Calculated properties

formula & symmetry & system & theory & result & experimental value \\
\hline
Sr2CdGe2OS6 & P-421m & - & AM05 & calculated smallest valence-to-conduction band separation at the same k-point 2.46 eV & band gap 3.13 eV (tetragonal) \\
Ba2CoWO6 & Fm-3m & - & r2SCAN+rVV10, corrected for spin-orbit coupling & heat of formation -2.7 eV/atom & - \\
argyrodite Ag8GeS6 & - & with r2SCAN cell and atomic positions & G₀W₀@r2SCAN & calculated smallest valence-to-conduction band separation at the same k-point 1.50 eV & band gap 1.39 eV (single crystal, photocurrent quantum yield spectra) \\
rubidium titanyl phosphate (RbTiO(PO4)) & Pna21, orthorhombic & - & AM05 & compression modulus 81 GPa & - \\
lithium nitrate (LiNO3) & R-3c, rhombohedral & - & HSE06 & heat of formation -1.0 eV/atom & formation enthalpy -482 kJ/mol (298 K) \\
α-phosphorus sesquisulfide & - & - & vdW-DF-cx & lattice constant a 10.289 Å; lattice parameter b 9.432 Å; lattice parameter c 13.540 Å & a = 10.456, b = 9.548, c = 13.625 Å (diffraction, on the paper's own axes) \\
barium sulfate (BaSO4) & Pnma, orthorhombic & - & vdW-DF2 & lattice constant a 9.051 Å; lattice parameter b 5.604 Å; lattice parameter c 7.312 Å & a = 8.881, b = 5.454, c = 7.157 Å (293 K, diffraction, on the paper's own axes) \\
B2 cesium bromide & - & - & r2SCAN & compression modulus 16 GPa & bulk modulus 15.5 GPa (CsCl type) \\
YVO4 & I41/amd & on the r2SCAN structure & DD-RSH-CAM with spin-orbit coupling & calculated energy gap 6.1 eV & band gap 3.8 eV (zircon, single crystal, optical absorption and reflectance) \\
CaMn2O4 & Pbcm & - & optB88-vdW & cell volume per atom 11 Å^3/atom & volume 10.64 Å³/atom (2 K, diffraction) \\
YSi2 & P6/mmm & - & HSE06 & lattice constant a 4.047 Å; lattice parameter c 4.002 Å & a = 3.83, c = 4.14 Å (diffraction) \\
Mo2BC & Cmcm & - & r2SCAN+rVV10 & cell volume per atom 10 Å^3/atom & - \\